DFT results

Br₃IMgRb₂ (space group Immm, #71), 1.5 GPa by HSE => calculated E_g (direct) 4.919 eV, median ħω of optical transitions 9.383 eV
Cd₃Se₂Te (space group P3m1, #156) by HSE => calculated E_g (direct) 0.958 eV, m_h* (harmonic average over directions) 0.265 m_e
Mg2SnS4 (space group P-3m1) by TASK => calculated E_g (direct) 2.944 eV; vs measured: Mg2SnS4 (orthorhombic, Pnma): band gap 2.05 eV (approximate)
stannite Cu2ZnSiTe4 (space group I-42m), -3% biaxial strain in the (110) plane by evGW0@r2SCAN => calculated E_g (direct) 0.712 eV; vs measured: unstrained Cu2ZnSiTe4 (tetragonal, I-42m): band gap 1.47 eV
chalcopyrite copper aluminium diselenide, ε_biax = -1.5% in the (100) plane by HSE => calculated E_g (direct) 2.351 eV, m_h* (harmonic average over directions) 0.471 m_e, strain energy per atom 2.890 meV/atom, mean in-plane stress σ_∥ (positive = tensile) -1.299 GPa; vs measured: unstrained CuAlSe2 (I-42d): band gap 2.61 eV (diffuse reflectance)
Br (bromine) (space group Cmce, #64) by HSE06+D3(BJ) => calculated E_g (direct) 2.393 eV
α-tungsten(VI) oxide (space group P4/nmm, #129) by GGA-PBEsol => calculated E_g (direct) 0.542 eV; vs measured: WO3 (P21/c): smallest direct gap 3.5 eV (direct optical gap, photoelectrochemical)
Br₄I₂K₂Te (space group C2/m, #12), ε_biax = -3% in the (010) plane by vdW-DF-cx => calculated E_g (direct) 2.108 eV
CdPb₃Se₄ (space group Amm2, #38), 4 GPa by M08-SO => calculated E_g (direct) 2.926 eV, median ħω of optical transitions 5.284 eV
Li₂SiTe₃ (space group Imm2, #44) by vdW-DF-C09 => calculated E_g (direct) 0.230 eV
CaV₂O₆ (calcium metavanadate) (space group C2/m, #12), ε_biax = -1.2% in the (001) plane by GGA-PBEsol => calculated E_g (direct) 2.837 eV
HgPb4SSe4 (space group I4/m) by HLE17 => calculated E_g (direct) 1.444 eV
monoclinic Cu₂S₃Si, +3.6% shear, axes [100] and [010] by PBEsol+D3(BJ) => calculated E_g (direct) 1.435 eV; vs measured: unstrained Cu2S3Si (Cc): band gap 2.56 eV (powder)
PbCO₃ (lead carbonate) (space group Pmmn, #59) by HSE => calculated E_g (direct) 4.980 eV; vs measured: PbCO3 (Pnma): band gap 4.4 eV
As₂Bi₄Se₃ (space group P3̄m1, #164), uniaxial strain ∥ [11̄00]: -1.5% by r2SCANh => calculated E_g (direct) 0.936 eV
Cd₂MgS₆Zn₃ (space group P3m1, #156), biaxially strained by +2% in the (112̄0) plane, cell otherwise fixed by SCAN0 => calculated E_g (direct) 3.294 eV
GeO₈Zr₃ (space group I4̄2m, #121), uniaxial strain ∥ [001]: +1.6% by rSCAN => calculated E_g (direct) 4.817 eV
Sr2Ca2Bi2Se (space group I4/mmm), at 2 GPa by ωB97X => calculated E_g (direct) 4.526 eV, median ħω of optical transitions 7.089 eV
C6Br6 (space group P21/c), +1.5% biaxial strain in the (100) plane by r2SCAN+D3(BJ)-ATM+SOC => calculated E_g (direct) 2.802 eV
Ca₃HfO₇Sn (space group I4mm, #107) by evGW0@r2SCAN => calculated E_g (direct) 5.621 eV
Ge₃Ru₂ (space group R3̄c, #167), biaxially strained by +1% in the (101̄0) plane, cell otherwise fixed by mTASK => calculated E_g (direct) 0.466 eV; vs measured: unstrained Ge3Ru2 (high-temperature, P-4c2): band gap 0.34 eV (thermal gap)
C4H3Cl2NS (space group P21/c), at 3 GPa by HSE06+D3(BJ) => calculated E_g (direct) 3.902 eV, m_h* (harmonic average over directions) 1.863 m_e
YbYO4 (space group Cm) by DD-RSH-CAM (remark: 4f levels left out) => calculated E_g (direct) 7.611 eV
As₄B₃Ga₃P₂ (space group P3m1, #156) by HSE => calculated E_g (direct) 0.862 eV